Q: What does PET-OMat-S (machine-learned potential) give for W₂MoGeC₄ (No. 156) (-0.5% biaxial strain in the (11-20) plane)?
A: The volume is 12.7 Å3/atom.

Q: What does GGA-PBEsol give for Pt₃Ag (No. 65)?
A: The E_f is -0.01 eV atom⁻¹.

Q: What does HISS give for VRuNi₂ (No. 123)?
A: The volume is 11.4 Å3/atom.

Q: What does GGA-PBEsol give for Sr₂HfS₄ (No. 139) (remark: doubtful)?
A: The mean clamped-ion dielectric constant is 7.447 and the zero-frequency electronic refractive index (directional average) is 2.729.

Task: estimate the r²SCAN result for Ti2Ru3In (P4/mmm).
Answer: calculated energy band gap 0.00 eV

Q: What does HSE12s give for germanium monosulfide (No. 156) (+1% biaxial strain in the (0001) plane)?
A: The calculated lowest direct band-gap energy E_dir is 2.186 eV.
In experiments on unstrained GeS (Pnma), the smallest direct gap is 1.7 eV (single crystal, 20 K, photoreflectance).

Task: estimate the r²SCAN result for Ta₂Mn₃Si (No. 166).
Answer: density of states N(E) averaged over approximately E_F ± 0.2 eV 0.734 states/eV per atom, spin polarisation near the Fermi level 10.06 % and largest single-site spin moment (m_max) 1.782 μB

Task: estimate the GGA-PBEsol result for BaSr₃Sn₂Te₆ (No. 8) (remark: doubtful).
Answer: mean clamped-ion dielectric constant 9.530 and zero-frequency electronic refractive index (directional average) 3.087

Q: What does Stillinger-Weber (force field) give for Zn₂Cd₂SSe₂Te (No. 38)?
A: The volume is 25.8 Å3/atom.

Task: estimate the BLYP result for TiIr₂In (No. 139).
Answer: volume 16.8 Å3/atom

Q: What does LDA+U give for YLuVAsO₈ (No. 119)?
A: The elastic tensor component C44 is 57.72 GPa, the ω_max(Γ) of the simulation cell is 927.2 cm⁻¹, the alloy formation enthalpy from the I4̄m2 parent compounds Y₂VAsO₈ and Lu₂VAsO₈ is 6.908 meV/atom, the Hill-averaged Poisson ratio is 0.330, the polycrystalline P-wave velocity is 6.391 km s⁻¹ and the shear sound speed (polycrystalline) is 3.219 km s⁻¹.

Q: What does GGA-PBEsol give for Ga₂SiS (No. 122) (+2% uniaxial strain along [100]) (remark: doubtful)?
A: The ε_s is 15.9.